First-principles data

With MACE-MPA-0 (machine-learned potential), we obtain for a neutral missing nitrogen atom (site 1 of 4) in α-silicon nitride in #159 (N-rich limit, 28-atom supercell) a formation enthalpy of 4.85 eV.
Calculations on Hf₂CN(110) surface in #123 (9.1 Å thick film) with LDA yield a calculated electronic band gap of 0.00 eV.
Calculations on Li₂H₂SO₅ in #4 with PBEsol yield an average bond length from S to its 4 closest atoms of 1.489 Å.
Calculations on Cs₃SF in #221 with PBE yield an a of 5.724 Å, a crystal density of 3.983 g cm⁻³, a ⟨dNN⟩ of 3.099 Å and an average bond length from S to its 12 closest atoms of 4.047 Å.
With PBE, we obtain for FeNi2Zn in Pmmm a net spin moment of 0.89 μ_B/atom.
With SevenNet-l3i5 (machine-learned potential), we obtain for a neutral lithium interstitial defect in Ag₂HfWS₆ in #146 (30 atoms per supercell, pure elements as reference) a formation enthalpy of -1.98 eV.
With r²SCAN+D3(BJ)-ATM, we obtain for NaLiCu₂O₄ in #2 a ΔEf of -1.20 eV per atom.
With PBE, we obtain for the neutral nitrogen self-interstitial in 3C-aluminum nitride (54 atoms/cell) a total spin magnetic moment of the cell of 1 μ_B and a maximum atom-resolved spin moment of 0.319 μ_B.
With r²SCAN, we obtain for NbMo₂ in #69 an electronic density of states near the Fermi level (within about 0.2 eV) of 0.496 states/eV per atom and a mean Fermi velocity ⟨vF⟩ of 8.150 10⁵ m/s.
Calculations on HfNi₄As₂(001) surface in #136 (3.8 Å thick film) with revPBE yield a vacuum work function of 4.34 eV.
With LDA, we obtain for Sr₄HfZrTi₂O₁₂ in #139 (remark: doubtful: it includes the strain energy of another functional's geometry) a ΔEf of -3.62 eV per atom.
With PET-OMAD-S (machine-learned potential), we obtain for SiGe in #51 a volume per atom of 21.2 Å³ per atom.
Calculations on FeNiB₂(010) surface in #26 (11.7 Å thick film) with PBEsol (remark: doubtful) yield a surface energy σ of 3.16 J m⁻².
With PBEsol, we obtain for a substitutional cadmium impurity at the indium site in InLiO in #123 (ε_biaxial = -1.5%, strain plane (001) in the ordered-cell basis, doping level 1/8) an electronic density of states near the Fermi level (within about 0.4 eV) of 0.200 states/eV per atom.
With PBE+D4, we obtain for a substitutional chlorine impurity at the oxygen site (next to 3 Mg and 3 Zn) in Mg₂ZnO₃ in #164 (1/12 substitution) a calculated width of the largest electronic gap close to EF of 2.147 eV and a calculated energy gap between occupied and unoccupied states of 0.000 eV.
With r²SCAN, we obtain for Pd₄Sb₄Te₃Se in #146 a ΔEf of -0.39 eV per atom.
With PBE, we obtain for Mg₃Au(0001) surface in #194 (8.5 Å thick film) an electronic density of states near the Fermi level (within about 0.2 eV) of 0.389 states/eV per atom.
Calculations on AlIn5P2As3Sb in P1 with r²SCAN yield a ΔEf of -0.38 eV per atom.
Calculations on a substitutional cobalt impurity at the palladium site (site 1 of 2) in Pd₃Ni₄Ge₄Si in #42 (1/6 substitution) with SCAN (remark: doubtful: the average over energy may be far from the value at the Fermi level itself, and can even change the other way) yield an electronic density of states near the Fermi level (within about 0.4 eV) of 0.463 states/eV per atom.
Calculations on a 2D slab of Ga₂TeSe in #160 (thickness 1 layer) with PBEsol+D3 (remark: doubtful) yield a CBM depth below vacuum of 3.78 eV.
With PBE, we obtain for a neutral Fe vacancy in Fe3Ge in Pm-3m (32-atom cell) an electronic density of states near the Fermi level (within about 0.4 eV) of 0.768 states/eV per atom, a spin polarization near EF of -41.37 %, a total spin magnetic moment of the cell of 49.29 μ_B and a maximum atom-resolved spin moment of 2.266 μ_B.
Calculations on Sb₂SSeTe in #160 with r²SCAN+D3(BJ) yield a hole effective mass mh* harmonically averaged over directions of 0.598 m_0.
Calculations on Mn substituting for Cd (site 3 of 5) in Cd5S4Se in Cm (1 in 15) with PBEsol yield an a of 13.75 Å, a unit-cell edge length b of 4.145 Å, a unit cell dimension c of 10.16 Å, a mean dopant-site bond length (CN = 4) of 2.431 Å and a lattice volume change on a per-atom basis of -1.186 %.
With PBE+D3, we obtain for rock-salt barium sulfide in #225 (remark: doubtful) a volume per atom of 32.4 Å³ per atom. When it is measured, the volume is 32.58 Å³/atom (diffraction).